First-principles data

crystal, symmetry, case, theory, remark, result, experiment
LaV2CoIr, No. 63, -, GGA-PBEsol, -, density of states N(E) averaged over approximately EF ± 0.2 eV 0.789 states/eV per atom; VRH shear modulus G 49.98 GPa; polycrystalline Young's modulus (Hill) 134.6 GPa; Poisson's ratio (Voigt–Reuss–Hill average) 0.346; longitudinal wave velocity of the polycrystalline aggregate 4.722 km s⁻¹; transverse sound velocity vt of the polycrystalline aggregate 2.289 km s⁻¹, -
Sr6Ca2N4Se, No. 160, biaxially strained by +0.8% in the (0001) plane, r2SCANh, -, theoretical band-gap energy 0.90 eV, -
Zn2Hg2SeTe3, P3m1, -2.4% biaxial strain in the (10-10) plane, GGA-PBEsol, -, strain energy Es 8.112 meV per atom; average of the two in-plane principal stresses (tension taken as positive) -1.859 GPa, -
Nb3FeRh2, No. 123, -, HSE, -, density of states N(E) averaged over approximately EF ± 0.2 eV 0.577 states/eV per atom; spin polarization P close to the Fermi level 16.22 %; maximum atom-resolved spin moment 2.971 μB, -
Y2ScInN4, Cmmm, -, HSE, -, volume per atom 13.3 Å^3/atom, -
scheelite CaWO4, -, under uniaxial strain of -1% in the [001] direction, GGA-PBEsol, -, lowest zone-center optical phonon frequency (negative if imaginary) 78.73 cm-1; ⟨ε∞⟩ 3.952; zero-frequency electronic refractive index (directional average) 1.988; birefringence Δn (ne − no) 0.019, "unstrained CaWO4 (I41/a): electronic permittivity = 3.5 (single crystal, along c); unstrained CaWO4 (scheelite, I41/a): size of the birefringence = 0.016 (at 589 nm, natural); unstrained CaWO4 (tetragonal, I41/a): refractive index = 1.9263 (at 589 nm, 302 K)"
Ti4Al, No. 87, -, r2SCAN+D3(BJ), -, theoretical band-gap energy 0.00 eV, -
Y4AsP2Se, P2/m, "+1.5% biaxial strain in the (001) plane, other dimensions held", HSE, -, density of states N(E) averaged over approximately EF ± 0.2 eV 0.204 states/eV per atom; strain energy Es 6.569 meV per atom; average of the two in-plane principal stresses (tension taken as positive) 2.921 GPa, -
Y2PbSnO6, R-3, on the lattice of La2PbSnO6, M06-SX, -, theoretical direct band gap 4.326 eV, -
Al3P2As, P-4m2, at 1 GPa, PET-OMat-S+D3(BJ) (machine-learned potential), -, direction-averaged lattice contribution to the thermal conductivity at 300 K 38.52 W m⁻¹ K⁻¹; lattice thermal conductivity perpendicular to the c axis at 300 K 44.65 W m⁻¹ K⁻¹; c-axis component of the lattice thermal conductivity tensor at 300 K 26.28 W m⁻¹ K⁻¹; average lattice thermal conductivity of the isotopically pure crystal at 300 K 38.52 W m⁻¹ K⁻¹, -
MgYPdGa, F-43m, -, LDA, -, enthalpy of formation -0.67 eV per atom, -
AlInN2, No. 115, -, PBEsol0, doubtful: it includes the strain energy of another functional's geometry, energy relative to the composition-weighted average of AlN and InN in their F-43m forms 56.53 meV per atom, -
ScAgO2, No. 194, biaxially strained by -1% in the (0001) plane, vdW-DF-cx, -, theoretical band-gap energy 2.08 eV, "unstrained ScAgO2 (R-3m): optical gap = 3.8 eV (powder, diffuse reflectance)"
TaW7, No. 123, -, vdW-DF-cx, doubtful: it includes the strain energy of another functional's geometry, enthalpy of formation -0.06 eV per atom, -
HfNbSnS6, No. 146, -, HSE06+D3(BJ), -, volume per atom 20.9 Å^3/atom, -
V4InC2Sb, No. 187, -, r²SCAN, -, unit-cell edge length a 3.119 Å; c lattice constant 12.79 Å; density 7.152 g/cc; average nearest-neighbor distance 2.251 Å, -
MgPdTe, No. 216, -, PET-MAD-S 1.6 (machine-learned potential), -, volume per atom 21.6 Å^3/atom, -
AgZnIn, F-43m, -, LDA, -, volume per atom 19.7 Å^3/atom, -
Bi2ScAlO6, No. 146, biaxially strained by +1.5% in the (0001) plane, LDA, -, volume per atom 12.1 Å^3/atom, -
NiCu3Ag2, No. 164, -, r²SCAN, -, unit-cell edge length a 2.691 Å; c lattice constant 12.77 Å; density 9.641 g/cc; average nearest-neighbor distance 2.578 Å, -
AuSnBi, No. 216, -, LDA, doubtful, density of states N(E) averaged over approximately EF ± 0.2 eV 0.400 states/eV per atom, -
ScIn5N6, No. 115, -, GGA-PBEsol, -, VRH shear modulus G 49.54 GPa; polycrystalline Young's modulus (Hill) 132.7 GPa; elastic stiffness coefficient c11 227.7 GPa; elastic stiffness coefficient c12 69.51 GPa; elastic stiffness coefficient c13 119.4 GPa; elastic stiffness coefficient c33 169.5 GPa, -
Cd6S3Se2Te, No. 156, -, Stillinger-Weber (force field), -, bulk modulus B0 55 GPa, -
ellisite (Tl3AsS3), R3m, -, GGA-PBEsol, -, volume per atom 25.7 Å^3/atom, volume = 26.41 Å³/atom (diffraction)
InAlPAs, R3m, +3% biaxial strain in the (0001) plane, PBEsol+D3(BJ), -, strain energy Es 19.39 meV per atom; average of the two in-plane principal stresses (tension taken as positive) 4.258 GPa, -
LaSc2In3Te6, No. 8, -, r2SCAN+SOC, -, volume per atom 33.6 Å^3/atom, -
ScHfNO2, No. 24, -, r²SCAN, -, conduction-band effective mass 0.66 mₑ, -
BaSr3Mg2As4, No. 8, under uniaxial strain of +1.5% in the [001] direction, r²SCAN, -, volume per atom 30.1 Å^3/atom, -
TiSnPtS6, No. 156, "[1-100], [11-20] shear strain component = +1.8%", r2SCAN+D3(BJ), without LO-TO splitting, highest Γ-point phonon frequency 381 cm-1, -
La2Co3Ni, No. 166, -, GGA-PBEsol, -, density 9.240 g/cc; average nearest-neighbor distance 2.663 Å; unit-cell edge length a 5.017 Å; c lattice constant 12.70 Å; mean bond length at the Co site for 12-fold coordination 2.754 Å, -
LaIrSb, No. 109, -, GGA-PBEsol, -, density of states N(E) averaged over approximately EF ± 0.2 eV 0.474 states/eV per atom; VRH shear modulus G 32.81 GPa; polycrystalline Young's modulus (Hill) 89.58 GPa; elastic stiffness coefficient c11 141.3 GPa; elastic stiffness coefficient c12 85.80 GPa; elastic stiffness coefficient c13 92.69 GPa, -
CsYTlInI6, No. 146, -, LDA, -, direction-averaged hole mass mh (harmonic mean) 0.889 mₑ, -